Simulation summary

1. AuCu4Al5 (Cm): BLYP (remark: doubtful: it includes the strain energy of another functional's geometry) heat of formation -0.2 eV atom⁻¹
2. monoclinic HfTiO4 (No. 4): SevenNet-0 (machine-learned potential) heat of formation -3.3 eV atom⁻¹; vs measured: HfTiO4 (orthorhombic alpha-PbO2 type, disordered, Pbcn): formation enthalpy = -2034 kJ/mol (powder, 298 K, oxide-melt solution calorimetry with tabulated oxide enthalpies)
3. monoclinic ScSiGeNbTe8 (No. 8): DFT-LDA (remark: doubtful: it includes the strain energy of another functional's geometry) heat of formation -0.4 eV atom⁻¹
4. monoclinic CaCdC2O6 (No. 14): PBE+D3(BJ) (remark: doubtful: it includes the strain energy of another functional's geometry) heat of formation -1.8 eV atom⁻¹
5. Ag3Sn (Pmmn): GGA-PBEsol heat of formation -0.1 eV atom⁻¹; vs measured: formation enthalpy = -18.76 kJ/mol (298.15 K, solid-state EMF at 327-427 K)
6. Na2Zn2S3 (P21/c): PET-OMAD-S (machine-learned potential) heat of formation -0.9 eV atom⁻¹
7. MAX-phase Ti2AlN: r2SCAN meta-GGA heat of formation -1.3 eV atom⁻¹
8. Li4Al3GaO8 (P1): SevenNet-l3i5 (machine-learned potential) heat of formation -2.6 eV atom⁻¹
9. orthorhombic HfZrAs4 (No. 31): DFT-LDA heat of formation -0.9 eV atom⁻¹
10. tetragonal SrAl4 (No. 139): GGA-PBEsol heat of formation -0.2 eV atom⁻¹
11. monoclinic Ca4Hf3ZrS12 (No. 6): GGA-PBE (remark: doubtful: it includes the strain energy of another functional's geometry) heat of formation -1.8 eV atom⁻¹
12. orthorhombic PdNiGe2 (No. 26): optB88-vdW (remark: doubtful: it includes the strain energy of another functional's geometry) heat of formation -0.3 eV atom⁻¹
13. monoclinic Al4PSbAs2 (No. 6): GGA-PBEsol heat of formation -0.4 eV atom⁻¹
14. hexagonal In2SeS (No. 186): rVV10 heat of formation -0.5 eV atom⁻¹
15. trigonal PdAuSn2 (No. 164): PET-MAD-S 1.6 (machine-learned potential) heat of formation -0.3 eV atom⁻¹
16. tetragonal NaC (No. 142): PET-OMat-S (machine-learned potential) heat of formation 0.2 eV atom⁻¹; vs measured: formation enthalpy = 4.1 kcal/mol for Na2C2
17. orthorhombic Sb2Se3 (No. 62): PBE+D2 (remark: doubtful: it includes the strain energy of another functional's geometry) heat of formation -0.3 eV atom⁻¹; vs measured: formation enthalpy = -128 kJ/mol (at 298.15 K, by direct synthesis calorimetry)
18. ZrPtSiGe (Pmm2): GGA-PBE (remark: doubtful: it includes the strain energy of another functional's geometry) heat of formation -0.6 eV atom⁻¹
19. trigonal Hg3Mg3Se5S (No. 157): DFT-LDA (remark: doubtful: it includes the strain energy of another functional's geometry) heat of formation -0.7 eV atom⁻¹
20. trigonal Cd3Hg3S2Se4 (No. 156): r2SCAN meta-GGA heat of formation -0.5 eV atom⁻¹
21. SrZrO2 (R3m): GGA-PBEsol heat of formation -2.5 eV atom⁻¹
22. monoclinic Al2In2BP5 (No. 8): GGA-PBE heat of formation -0.3 eV atom⁻¹
23. hexagonal Ta3Nb2WC6 (No. 189): GGA-PBEsol heat of formation -0.2 eV atom⁻¹
24. monoclinic ZrPtSb2Br2 (No. 6), sheet, 1 layer: rVV10 (remark: doubtful: the cells may differ in a second way, such as a distortion that only some of them made, so their differences needn't come from the stated change) heat of formation -0.6 eV atom⁻¹
25. orthorhombic LuLaTe6 (No. 38), sheet, 1 layer: PET-MAD-S 1.6 (machine-learned potential) (remark: doubtful: it includes the strain energy of another functional's geometry) heat of formation -1.1 eV atom⁻¹
26. monoclinic ZrSi2N4 (No. 11): GGA-PBE (remark: doubtful: it includes the strain energy of another functional's geometry) heat of formation -1.1 eV atom⁻¹
27. rhombohedral Li4CdP2 (No. 166): BLYP heat of formation -0.7 eV atom⁻¹
28. Sr4Hf2ZrTiO12 (P4/m): GGA-PBEsol heat of formation -3.4 eV atom⁻¹
29. rhombohedral GeSb2Te4 (No. 166): GGA-PBEsol heat of formation 0.0 eV atom⁻¹; vs measured: formation enthalpy = -79.14 kJ/mol (layered tetradymite-like, 298 K, silver-saturated, extrapolated from 455-505 K, EMF of galvanic cells)
30. trigonal Ga4TeSe3 (No. 156): PBE+D3(BJ) heat of formation -0.5 eV atom⁻¹
31. Sn2GeTe4Se2, sheet: r2SCAN meta-GGA heat of formation -0.1 eV atom⁻¹
32. tetragonal YScInN3 (No. 107): r2SCAN meta-GGA heat of formation -1.3 eV atom⁻¹